Calculated properties

optB88-vdW gives CdCoC2S6 (R-3) a total magnetic moment per atom of 0.09 Bohr magnetons per atom.
DFT-PBEsol predicts that SnSi2 (I4/mmm) (biaxial ε_∥ = -0.75%, (110) plane) has a calculated electronic band gap of 0.00 eV.
DFT-PBE gives ε-indium sulphide (biaxial ε_∥ = +0.8%, (0001) plane) an a of 6.716 Å, a length of lattice vector c of 17.76 Å, a density of 4.680 g cm⁻³, a nearest-neighbor distance averaged over all atoms of 2.603 Å, a shortest S–neighbor distance in the first coordination shell of 2.603 Å and a longest center-to-vertex distance in the S coordination polyhedron of 2.742 Å. When unstrained In2S3 (R-3c) is measured, a = 6.561, c = 17.57 Å (diffraction). When unstrained In2S3 (β, I41/amd) is measured, the density is 4.613 g/cm³ (single crystal).
DFT-PBEsol predicts that CsGeI3 (caesium germanium iodide) (P4/mbm) (using the CsSnI3 cell parameters) has a hole effective mass (harmonic mean over directions) of 0.126 mₑ.
DFT-PBEsol gives Sb6C5O5 (Cm) (remark: doubtful: the gap is so narrow that the bands may be inverted) a hole effective mass (harmonic mean over directions) of 0.532 mₑ.
PET-MAD-S 1.6 (machine-learned potential) gives PbSb (P6/mmm) a volume per atom of 30.5 Å^3/atom.
SevenNet-l3i5 (machine-learned potential) predicts that α-tellurium(IV) oxide (P41212) has a formation energy per atom of -1.02 eV/atom. Experiment gives TeO2 (P41212) a formation enthalpy of -77.3 kcal/mol (298 K).
DFT-PBEsol gives Y2ScGaN4 (R-3m) a hole effective mass (harmonic mean over directions) of 0.563 mₑ.
revPBE predicts that a 2D sheet of Sn3V2O8 has a hole effective mass (harmonic mean over directions) of 1.540 mₑ.
HSE06@PBE predicts that CdZn3Te4 (Cm) (-1.5% biaxial strain in the (001) plane) has a calculated minimum direct band gap of 1.902 eV.
AM05 predicts that La2NiGaSb4 (P-4m2) has an electronic density of states near the Fermi level (within about 0.2 eV) of 0.402 states/eV per atom.
DFT-PBE predicts that Ti4CrN5 (R-3m) (pressurized to 6 GPa) has a total magnetic moment per atom of 0.20 Bohr magnetons per atom.
DFT-PBEsol gives Ni2GeSi (P21/m) (biaxial ε_∥ = -1.6%, (100) plane) a volume per atom of 12.3 Å^3/atom.
HSE06@PBE gives HfZr3O8 (Pmm2) (+1.6% biaxial strain in the (100) plane, other dimensions held) a calculated minimum direct band gap of 6.177 eV.
r2SCAN+D3(BJ) predicts that BPS4 (boron thiophosphate) (I222) (biaxial ε_∥ = +2.4%, (001) plane) has a longest center-to-vertex distance in the P coordination polyhedron of 2.051 Å and a strain perpendicular to the (001) plane of -2.530 %.
PET-OMat-S (machine-learned potential) predicts that Heusler Co2FeSn has a volume per atom of 13.4 Å^3/atom.
DFT-r2SCAN predicts that La2Pd2ZnSn (Pc) has a formation energy per atom of -0.78 eV/atom.
DFT-PBEsol gives Tl2SbBi (P4/mmm) (uniaxial ε_[001] = +2%, ε_⊥ = 0) an electronic density of states near the Fermi level (within about 0.2 eV) of 0.521 states/eV per atom, a Fermi velocity averaged over the Fermi surface of 6.428 10⁵ m/s, a strain-induced change in total energy of 2.110 meV per atom and a uniaxial stress (+ tensile, − compressive) of 0.978 GPa.
DFT (LDA) gives half-Heusler TiNiGe an electron band mass of 0.90 mₑ.
DFT (LDA) predicts that RuTiV2O8 (Imm2) has an electronic density of states near the Fermi level (within about 0.4 eV) of 0.334 states/eV per atom.
PET-OMat-S (machine-learned potential) gives 6H-SiC (P63mc) (+2% biaxial strain in the (10-10) plane) a strain-induced change in total energy of 13.21 meV per atom and an average in-plane stress (σ_xx + σ_yy)/2 (tensile > 0) of 9.741 GPa.
LAK predicts that SnO2 (tin(IV) oxide) (P42/nmc) has a volume per atom of 11.7 Å^3/atom. In experiments on SnO2 (P42/mnm), the volume is 11.91 Å³/atom (diffraction).
rVV10 predicts that W3MoSe8 (Imm2) (-1.5% uniaxial strain along [001]) has a longest center-to-vertex distance in the W coordination polyhedron of 2.574 Å and a mean strain normal to the load axis of 0.311 %.
DFT-PBE predicts that HgSO4 (mercury(II) sulfate) (F-43m) has a min. optical phonon freq. at Γ (imag. as negative) of -149.6 cm⁻¹.